How well do first-principles methods describe Gd3FeGaS7 (P63)?

Volume. Calculations give 20.94 Å³/atom with r²SCAN and 20.7 Å³/atom with PBE+U. Measurements give 20.78 Å³/atom (293 K, diffraction).

Lattice constant a. Calculations give 9.59 Å with PBE+U. In the lab it is 9.693 Å (293 K, X-ray diffraction) and 9.652 Å (powder XRD).

Lattice constant c. Calculations give 6.238 Å with PBE+U. In the lab it is 6.128 Å (293 K, diffraction) and 6.079 Å (powder XRD).